First-principles data

r2SCAN+U predicts that a random alloy of GdV0.75Fe0.25O3 (Pnma) has a mean atomic volume of 11.5 Å³/atom.
r2SCAN+rVV10 gives Ti2TeSe3 (C2/m) a mean atomic volume of 23.6 Å³/atom.
r2SCAN meta-GGA predicts that a random solid solution of Mo0.75V2.25B2 (P4/mbm, no. 127) has a mean atomic volume of 10.2 Å³/atom.
r2SCAN meta-GGA predicts that a random solid solution of Zn0.25Co0.75Pt (P4/mmm, no. 123) has a mean atomic volume of 13.7 Å³/atom.
r2SCAN+rVV10 predicts that trigonal Bi2SbTe3 (P-3m1, no. 164) has a mean atomic volume of 34.2 Å³/atom.
r2SCAN meta-GGA predicts that a random solid solution of Ni3Si0.5Ga0.5 (Pm-3m, no. 221) has a mean atomic volume of 10.7 Å³/atom.
r2SCAN+rVV10 predicts that orthorhombic PtRhCa6 (Amm2, no. 38) has a mean atomic volume of 29.9 Å³/atom.
r2SCAN meta-GGA predicts that a random solid solution of Sc0.75Co0.25Pt3 (Pm-3m, no. 221) has a mean atomic volume of 15.5 Å³/atom.
r2SCAN+rVV10 predicts that beta-tin monoselenide has a mean atomic volume of 26.4 Å³/atom. Experimentally, SnSe (Fm-3m) has a volume of 27.27 Å³/atom (diffraction).
r2SCAN+U gives a random alloy of LaTi0.25Co0.75O3 (Pnma) a mean atomic volume of 12.1 Å³/atom.
r2SCAN+U gives a random solid solution of Mg0.5Ni0.5O (Fm-3m, no. 225) a mean atomic volume of 9.2 Å³/atom.
r2SCAN meta-GGA predicts that a random solid solution of BAs0.754P0.246 (F-43m, no. 216) has a mean atomic volume of 13.2 Å³/atom.
r2SCAN meta-GGA predicts that a random solid solution of Hf2Ge0.75Ga0.25 (I4/mcm, no. 140) has a mean atomic volume of 19.3 Å³/atom.
r2SCAN meta-GGA gives FeB4 (Pnnm) a mean atomic volume of 7.1 Å³/atom. In experiments on it, the volume is 7.28 Å³/atom (diffraction).
r2SCAN meta-GGA predicts that a random solid solution of MgMo0.1W0.9O4 (P2/c, no. 13) has a mean atomic volume of 10.9 Å³/atom.
r2SCAN meta-GGA predicts that a random solid solution of SrCuS0.5Te0.5F (P4/nmm, no. 129) (remark: The cell didn't keep the structure that is given, since its atoms moved up to 1.4 Å from their sites, so its values are those of a distorted form) has a mean atomic volume of 19.1 Å³/atom.